- ScInZr2N4 (Cmmm, orthorhombic): PBEsol formation energy -1.4 eV per atom
- Y4AgGa (P4/mmm, tetragonal): HSE12s+SOC calculated band gap 0.0 eV
- HfAuZn2 (Immm, orthorhombic): PBEsol lattice constant a 4.487 Å, lattice constant b 4.486 Å, lattice constant c 6.333 Å, density 13.19 g/cm³, mean distance to the nearest neighbour 2.745 Å, mean distance from Au to its 8 nearest neighbours 2.746 Å
- W (P6/mmm, hexagonal): HSE06 calculated band gap 0.0 eV [lab value: W (phase not stated): band gap 0 eV (a metal, no gap)]
- VNbMoP3 (R3, rhombohedral): PBEsol volume 14 Å³ per atom
- Ti2CS (R3m, rhombohedral), lattice fixed to that of Hf2CS: LDA calculated band gap 0.0 eV [lab value: unstrained Ti2CS (MAX phase, P63/mmc): band gap 0 eV (a metal, no gap)]
- Co3NiGa4Ge4 (I-42m, tetragonal): HSE06 (remark: not the ground state) density of states within about 0.4 eV of the Fermi level 0.161 states/eV per atom, spin polarisation near the Fermi level 45.58 %, largest spin moment on one atom 1.247 μB, energy of mixing from CoGaGe and NiGaGe in the P4/nmm structure -22.79 meV/atom
- chalcopyrite-type ZnGeP2, (110)-plane biaxial strain: -1%: r2SCAN lattice constant a 5.435 Å, lattice constant c 10.62 Å, density 4.234 g/cm³, mean distance to the nearest neighbour 2.324 Å, shortest distance from Zn to its first shell of neighbours 2.342 Å, longest distance from Zn to its first shell of neighbours 2.354 Å [lab value: unstrained ZnGeP2 (chalcopyrite, I-42d): a = 5.465, c = 10.708 Å (single crystal), density 4.17 g/cm³]
- Sr2ScAgO4 (P4/mmm, tetragonal), lattice fixed to that of Ba2ScAgO4: HSE06 calculated smallest direct gap 3.264 eV
- Zn3Zr2TiN6 (P31m): PBEsol static dielectric constant 53
- Ir2GaAl (P4/mmm, tetragonal): LDA elastic Debye temperature 302.8 K
- 3C-SiC, (111)-plane biaxial strain: +3%: MEAM (force field) volume 11 Å³ per atom [lab value: unstrained SiC (F-43m): volume 10.35 Å³/atom (diffraction)]
- La4TeSe3At4 (Cm, monoclinic): r2SCAN+D4 hole mass (harmonic mean over directions) 0.751 m_e
- Sn3VS7Te (P3m1, trigonal), lattice fixed to that of Sn3ZrS7Te: optB86b-vdW density of states within about 0.4 eV of the Fermi level 0.282 states/eV per atom, spin polarisation near the Fermi level 60.04 %, largest spin moment on one atom 1.421 μB
- Ga3Al4Sb7 (R3m, rhombohedral): r2SCAN+D3(BJ) volume 29 Å³ per atom
- Pb2OFI (Cmme, orthorhombic): SevenNet-0+D3(BJ) (machine-learned potential) volume 23 Å³ per atom